Computed values

hexagonal zirconium(II) oxide (space group P-62m)
functional: PBEsol
mean atomic volume: 13 Å3/atom
measured: ZrO (Fm-3m): volume 12.33 Å³/atom (diffraction)

SnAu2InSb2 (space group P-4m2)
functional: HSE06
calculated energy band gap: 0.0 eV

NiAs-type BaO (space group P63/mmc), -2% biaxial strain in the (10-10) plane
functional: PBEsol
lowest zone-center optical phonon frequency (negative if imaginary): 86.27 cm^-1
orientation-averaged phonon thermal conductivity at 300 K: 4.944 W/m-K
κ_L (⊥ c, 300 K): 4.692 W/m-K
c-axis lattice thermal conductivity at 300 K: 5.448 W/m-K
average lattice thermal conductivity of the isotopically pure crystal at 300 K: 4.957 W/m-K
measured: unstrained BaO (Fm-3m): thermal conductivity 2.3 W/(m K) (300 K), thermal conductivity 3 W/(m K) (ceramic, 298 K)

AlScIn2N4 (space group I4/mmm), 8 GPa
functional: PET-OMAD-S (machine-learned potential)
remark: without LO-TO splitting
highest optical phonon frequency at Γ: 632 cm^-1

WPtAu (space group P4/nmm)
functional: PBEsol
mean atomic volume: 16 Å3/atom

ScAuAg2 (space group P4mm)
functional: PBEsol
lowest zone-center optical phonon frequency (negative if imaginary): 88.84 cm^-1
e-ph resistivity at 300 K (I ∥ ab): 14.90 μΩ cm
phonon-limited electrical resistivity ρ_c at 300 K: 10.99 μΩ cm
electron-phonon coupling constant λ: 0.287
electronic mean free path at T = 300 K: 10.47 nm

MgTi2W (space group P4/mmm)
functional: HISS
K_0: 109 GPa

Hf6NiPt (space group Pm-3)
functional: r²SCAN
mean atomic volume: 19 Å3/atom

KSe8 (space group I-4m2)
functional: LDA
mean atomic volume: 31 Å3/atom

cesium hexafluorobromate(V) (space group R-3m)
functional: LDA
mean atomic volume: 16 Å3/atom
measured: CsBrF6 (R-3): volume 17.48 Å³/atom (diffraction)

infinite-layer CaCuO2, +1.6% isotropic strain within the (110) plane
functional: WC
mean density of states in a window of roughly ±0.2 eV centred on E_F: 0.178 states/eV per atom
average Fermi velocity: 6.656 10⁵ m/s
strain energy per atom: 4.779 meV atom⁻¹
mean in-plane normal stress in the tension-positive convention: 4.071 GPa

ZrNiSi2 (space group P4/nmm)
functional: PET-OMat-S (machine-learned potential)
K_0: 134 GPa

ZnNiP (space group P4/nmm)
functional: PBEsol
lowest zone-center optical phonon frequency (negative if imaginary): 96.19 cm^-1
e-ph resistivity at 300 K (I ∥ ab): 16.70 μΩ cm
phonon-limited electrical resistivity ρ_c at 300 K: 21.41 μΩ cm
electron-phonon coupling constant λ: 0.362
electronic mean free path at T = 300 K: 6.461 nm

LiO8 (space group Cm), under +1.5% shear between [010] and [100]
functional: PBEsol
mean density of states in a window of roughly ±0.2 eV centred on E_F: 0.287 states/eV per atom
strain energy per atom: 0.031 meV atom⁻¹
shear stress σ_s: 0.335 GPa

GaAl3As2PSb (space group Cm)
functional: PBEsol
CBM effective mass: 0.13 m₀

Cu10AgAu (space group C2/m)
functional: r²SCAN+SOC
mean atomic volume: 12 Å3/atom